Calculated properties

r2SCAN gives silver indium ditelluride in I-42d a formation energy from the elements of -0.38 eV per atom. As measured, it has a formation enthalpy of -0.3187 eV/atom.

r2SCAN gives Pb5GeSe6 in P-62m a formation energy from the elements of -0.47 eV per atom.

r2SCAN gives CuRuMo₂ in P4mm a formation energy from the elements of 0.22 eV per atom.

PBEsol gives Ti₄Hf₃C₂N₅ in R3m a formation energy from the elements of -1.62 eV per atom.

LDA predicts that MoZr₂Ge₆ in C222 (remark: doubtful: it includes the strain energy of another functional's geometry) has a formation energy from the elements of -0.49 eV per atom.

HSE06 gives Sn₅STe₄ in R-3m (remark: doubtful: it includes the strain energy of another functional's geometry) a formation energy from the elements of -0.26 eV per atom.

PBEsol predicts that AlZnIr₂ in Fm-3m has a formation energy from the elements of -0.58 eV per atom.

r²SCAN+D3(BJ) predicts that ZrHfIBr₃Cl₂ in P1 has a formation energy from the elements of -1.79 eV per atom.

PBEsol predicts that CoCaTeO₅ in C2/c has a formation energy from the elements of -1.55 eV per atom.

HSE06 gives barium fluorotitanate in R-3m a formation energy from the elements of -3.85 eV per atom.

HSE06 predicts that Al₅Ni₃PtRu in P4mm (remark: doubtful: it includes the strain energy of another functional's geometry) has a formation energy from the elements of -0.85 eV per atom.

PET-MAD-S 1.6 (machine-learned potential) predicts that AuPt₂Sr₆ in P-31m has a formation energy from the elements of -0.66 eV per atom.

PET-MAD-S 1.6 (machine-learned potential) predicts that Ti₂Te in I4/mmm has a formation energy from the elements of -0.48 eV per atom.

PET-MAD-S 1.6 (machine-learned potential) predicts that IrPt2PdSi4 in Pm has a formation energy from the elements of -0.69 eV per atom.

PBEsol gives Ru₃CoTa₂ in R-3m a formation energy from the elements of -0.11 eV per atom.

PBEsol predicts that SnZr₂Pb₃O₉ in Cm has a formation energy from the elements of -2.20 eV per atom.

vdW-DF-cx gives PdK₂Te₂ in Immm (remark: doubtful: it includes the strain energy of another functional's geometry) a formation energy from the elements of -0.82 eV per atom.

PBEsol gives Y6SbTe3S2 in C2/m a formation energy from the elements of -1.62 eV per atom.

PBEsol gives Cu₂Pd₃ in P4/mmm a formation energy from the elements of -0.08 eV per atom.

PET-MAD-S 1.6+D3(BJ) (machine-learned potential) gives At₂Br₅Cl in Cm a formation energy from the elements of -0.39 eV per atom.

optB88-vdW predicts that D024 Pd₃Ti (remark: doubtful: it includes the strain energy of another functional's geometry) has a formation energy from the elements of -0.64 eV per atom. In experiments on it, the formation enthalpy is -260 kJ/mol (powder, direct synthesis calorimetry).

vdW-DF3-opt2 predicts that Mo₃Hf₂Si₄ in P2₁/c (remark: doubtful: it includes the strain energy of another functional's geometry) has a formation energy from the elements of -0.63 eV per atom.

PBEsol predicts that Cd₄Rb₂Cs₂SbAs₃ in I4mm has a formation energy from the elements of -0.40 eV per atom.

vdW-DF2 gives InScS₃ in P2₁/m (remark: doubtful: it includes the strain energy of another functional's geometry) a formation energy from the elements of -1.32 eV per atom.